| Formula | Symmetry | Case | Method | Result | measured |
|---|---|---|---|---|---|
| Si₁₈C₁₇N | R3m, No. 160 | - | DFT (LDA) | unit cell dimension a 9.173 angstrom; c 14.98 angstrom | - |
| η-AuSn₄ | Ccce, No. 68 | - | DFT-PBEsol | unit cell dimension a 6.488 angstrom; lattice parameter b 11.77 angstrom; c 6.520 angstrom; ρ 8.961 g/cm^3; mean nearest-neighbour (NN) spacing 2.861 angstrom; shortest interatomic distance 2.861 angstrom | a = 6.516 Å (298 K, Bond X-ray diffractometry, on the paper's own axes); AuSn4 (Aea2): density 8.931 g/cm³ (297.8 K, specific gravity of alloy at this composition) |
| WC-type WN | - | - | DFT-PBEsol | unit cell dimension a 2.845 angstrom; c 2.876 angstrom | a = 2.9 Å (hP2) |
| Bi₃SbTe₆ | Cm, No. 8 | - | r²SCAN+D3(BJ) | unit cell dimension a 21.01 angstrom; lattice parameter b 4.364 angstrom; c 7.567 angstrom; ρ 7.301 g/cm^3; mean nearest-neighbour (NN) spacing 3.062 angstrom; conventional unit cell angle β 96.89 deg | - |
| double hexagonal close-packed La | - | - | DFT-PBE | unit cell dimension a 3.771 angstrom; c 12.15 angstrom; ρ 6.169 g/cm^3; mean nearest-neighbour (NN) spacing 3.736 angstrom; shortest interatomic distance 3.736 angstrom | a = 3.76 Å (hcp, 293 K), density 6.15 g/cm³ (hexagonal) |
| C40 VSi₂ | P6₄22, No. 181 | - | DFT-PBE | unit cell dimension a 4.577 angstrom; c 6.378 angstrom; ρ 4.611 g/cm^3; mean nearest-neighbour (NN) spacing 2.495 angstrom; shortest interatomic distance 2.487 angstrom | a = 4.562 Å (hexagonal), density 4.628 g/cm³ (C40, X-ray) |
| HfZrTiN₃ | C2, No. 5 | - | DFT-r2SCAN | unit cell dimension a 5.469 angstrom; lattice parameter b 9.477 angstrom; c 3.161 angstrom | - |
| TiSi | - | (100)-oriented film, around 7 Å in thickness | DFT-PBEsol | unit cell dimension a 3.784 angstrom; lattice parameter b 4.131 angstrom; mean nearest-neighbour (NN) spacing 2.619 angstrom; vertical height h between the lowest and highest atoms 5.487 angstrom | - |
| InAlPBi | Pm, No. 6 | Te_{Bi} (next to 1 Al and 3 In), on 1 of 8 sublattice sites | DFT-r2SCAN | unit cell dimension a 6.147 angstrom; lattice parameter b 4.285 angstrom; c 8.659 angstrom; ⟨d⟩ from the doped site to its 4 NNs 2.857 angstrom; volume change per atom 0.077 % | - |
| In₆Al₁₂CN₁₇ | Cm, No. 8 | - | DFT-r2SCAN | unit cell dimension a 12.06 angstrom; lattice parameter b 9.648 angstrom; c 7.778 angstrom | - |
| TiNiSi2 | - | (001) film, about 10 Å thick (on the ordered crystal's own axes) | DFT-PBEsol | unit cell dimension a 3.842 angstrom; lattice parameter b 5.595 angstrom; mean nearest-neighbour (NN) spacing 2.351 angstrom; vertical height h between the lowest and highest atoms 7.790 angstrom | - |
| stage-1 LiC₆ | - | - | DFT-PBEsol | unit cell dimension a 4.310 angstrom; c 3.649 angstrom; ρ 2.235 g/cm^3; mean nearest-neighbour (NN) spacing 1.561 angstrom; shortest interatomic distance 1.434 angstrom | a = 4.32, c = 3.7 Å (in situ neutron powder diffraction) |